## L12 HfRh3
r2SCAN+D3 results
volume: 14.8 Å³/atom
expt.: volume 14.96 Å³/atom (diffraction)

## chalcopyrite TlCuSe2
r2SCANh results
volume: 25.4 Å³/atom
expt.: volume 24.81 Å³/atom (diffraction)

## La3CuGeSe7 (P6_3)
rVV10 results
volume: 26.6 Å³/atom
expt.: volume 25.46 Å³/atom (diffraction)

## TaNi3 (P2_1/m)
DFT-HSE06 results
volume: 11.9 Å³/atom
expt.: TaNi3 (Pmmn): volume 12.34 Å³/atom (diffraction)

## Re2Al (I4/mmm)
vdW-DF2 results
volume: 15.3 Å³/atom

## AgInTe2 (I-42d)
LAK results
volume: 36.5 Å³/atom
expt.: volume 33.02 Å³/atom (diffraction)

## barite (BaSO4)
revPBE results
volume: 15.8 Å³/atom
expt.: volume 14.45 Å³/atom (diffraction)

## alpha-KLuW2O8
MS2 results
volume: 12.8 Å³/atom
expt.: volume 12.85 Å³/atom (293 K, diffraction)

## A15 Mo3Ga (Pm-3n)
DFT-HSE06 results
volume: 14.8 Å³/atom
expt.: volume 15.06 Å³/atom (30 K, diffraction)

## CsBi3Se5 (Pnma)
revPBE results
volume: 35.9 Å³/atom
expt.: volume 32.86 Å³/atom (293 K, diffraction)

## Lu5Ge3 (P6_3/mcm)
DFT-PBE results
volume: 23.2 Å³/atom

## C15 LaRu2 (Fd-3m)
B3LYP results
volume: 19.9 Å³/atom
expt.: volume 19.05 Å³/atom (diffraction)

## hcp Mg
PBE0 results
volume: 22.7 Å³/atom
expt.: volume 23.79 Å³/atom (diffraction)

## zircon-type LuVO4
r2SCAN+D3 results
volume: 12.7 Å³/atom
expt.: volume 12.80 Å³/atom (298 K, diffraction)

## GdNi (Cmcm)
DFT-r2SCAN results
volume: 20.5 Å³/atom
expt.: volume 20.66 Å³/atom (diffraction)

## LiN3 (C2/m)
vdW-DF-cx results
volume: 10.8 Å³/atom